DFT results

## cubic PbHfO3 (Pm-3m)
PBE results
remark: doubtful: it includes the strain energy of another functional's geometry
E_form: -2.45 eV/atom

## TiSe (P63/mmc)
r²SCAN results
remark: doubtful: it includes the strain energy of another functional's geometry
E_form: -1.21 eV/atom
measured: TiSe (phase not stated): formation enthalpy -222 kJ/mol (298.15 K, provisional value, uncertainty 42 kJ/mol, phase homogeneity range uncertain, calorimetry)

## tetragonal NaNbO₃ (sodium niobium oxide) (P4mm, no. 99)
SevenNet-0 (machine-learned potential) results
E_form: -2.44 eV/atom
measured: NaNbO3 (Pbcm): formation enthalpy -1315.9 kJ/mol, or -2.7277 eV/atom (298 K)

## trigonal Bi₂GeSb₂Te₇ (P3̄m1, no. 164)
LDA results
remark: doubtful: it includes the strain energy of another functional's geometry
E_form: -0.09 eV/atom

## tetragonal MgCu₂SnS₄ (magnesium copper tin sulfide) (I4̄, no. 82)
PBEsol results
E_form: -0.63 eV/atom

## trigonal TiTaNbC₃ (titanium tantalum niobium carbide) (P3̄m1, no. 164), ordered, space group P3̄m1, 33% unlike pairs
SevenNet-l3i5 (machine-learned potential) results
E_form: -0.71 eV/atom

## trigonal In₄SSeTe₂ (P3m1, no. 156)
SevenNet-0+D3(BJ) (machine-learned potential) results
E_form: -0.38 eV/atom

## SnTi2N2O (I4mm)
MACE-MPA-0 (machine-learned potential) results
E_form: -1.26 eV/atom

## alpha-SnO (P4/nmm)
vdW-DF-C09 results
E_form: -1.52 eV/atom
measured: formation enthalpy -285.8 kJ/mol (romarchite)

## orthorhombic BaHfO₆PbZr (Pmmm, no. 47)
PBEsol results
E_form: -2.95 eV/atom

## SnSe (P63mc)
rev-vdW-DF2 results
E_form: -0.31 eV/atom
measured: SnSe (Pnma): formation enthalpy -21.7 kcal/mol, or -0.471 eV/atom (298 K, hot-zone calorimetry)

## monoclinic CuMnV₂Se₇ (copper manganese vanadium selenide) (C2, no. 5)
vdW-DF-C09 results
remark: doubtful: it includes the strain energy of another functional's geometry
E_form: -0.24 eV/atom

## cubic K₂MgO₄Si (F4̄3m, no. 216)
PBE results
E_form: -2.37 eV/atom

## trigonal C₂HfSi (P3m1, no. 156)
MACE-MPA-0 (machine-learned potential) results
E_form: -0.02 eV/atom

## rhombohedral NaLaTe₂ (sodium lanthanum telluride) (R3̄m, no. 166)
r²SCAN results
remark: doubtful: it includes the strain energy of another functional's geometry
E_form: -1.66 eV/atom

## orthorhombic intermetallic Ta₂VCrNi₂ (Amm2, no. 38)
PBE results
E_form: -0.21 eV/atom

## pyrite-type O₂Ru
revPBE results
remark: doubtful: it includes the strain energy of another functional's geometry
E_form: -0.73 eV/atom
measured: O2Ru (P42/mnm): formation enthalpy -305.1 kJ/mol, or -1.054 eV/atom (298 K, Kubaschewski thermochemical tables)

## monoclinic PdPtNi₂O₄ (palladium platinum nickel oxide) (C2/m, no. 12)
PBEsol results
remark: doubtful: it includes the strain energy of another functional's geometry
E_form: -0.69 eV/atom

## monoclinic TaS₂ (tantalum sulfide) (C2/m, no. 12)
optB88-vdW results
E_form: -1.30 eV/atom
measured: TaS2 (phase not stated): formation enthalpy -354 kJ/mol (298.15 K)

## monoclinic GaAl₂As₃ (gallium aluminum arsenide) (Cm, no. 8), ordered, space group Cm, 39% unlike pairs
r2SCAN+D3(BJ) results
remark: doubtful: it includes the strain energy of another functional's geometry
E_form: -0.55 eV/atom

## monoclinic ordered ZnS₀.₅Se₀.₅ (Cm, no. 8)
SCAN results
remark: doubtful: it includes the strain energy of another functional's geometry
E_form: -0.85 eV/atom

## tetragonal Na₃NbO₈ (sodium niobium oxide) (I4̄2m, no. 121)
PBEsol results
E_form: -1.56 eV/atom

## monoclinic Li₃Ag₅O₄ (lithium silver oxide) (C2/m, no. 12)
r²SCAN results
E_form: -0.78 eV/atom

## orthorhombic ordered Sn₀.₅Si₀.₅O₂ (C222₁, no. 20)
optB88-vdW results
remark: doubtful: it includes the strain energy of another functional's geometry
E_form: -2.05 eV/atom

## Sm2PrMn2Sn2 (Cmcm)
PBE results
E_form: -0.19 eV/atom

## NbTe₂ (niobium telluride), 2D sheet
SevenNet-l3i5 (machine-learned potential) results
E_form: -0.44 eV/atom

## trigonal Pt₄ZrSe₁₀ (platinum zirconium selenide) (P3̄m1, no. 164)
LDA results
remark: doubtful: it includes the strain energy of another functional's geometry
E_form: -0.60 eV/atom

## rhombohedral C₃HfNZr₃ (R3m, no. 160)
rev-vdW-DF2 results
remark: doubtful: it includes the strain energy of another functional's geometry
E_form: -1.31 eV/atom

## Nb5V2C3N4 (Imm2)
PET-OMAD-S (machine-learned potential) results
E_form: -0.91 eV/atom

## monoclinic HfPd₂NiSi₄ (hafnium palladium nickel silicide) (Pm, no. 6)
r²SCAN results
E_form: -0.36 eV/atom

## In3AlP4 (Pmmm)
PBEsol results
E_form: 0.10 eV/atom

## trigonal C₂GeHf₂Sn (P3m1, no. 156)
SCAN results
remark: doubtful: it includes the strain energy of another functional's geometry
E_form: 0.09 eV/atom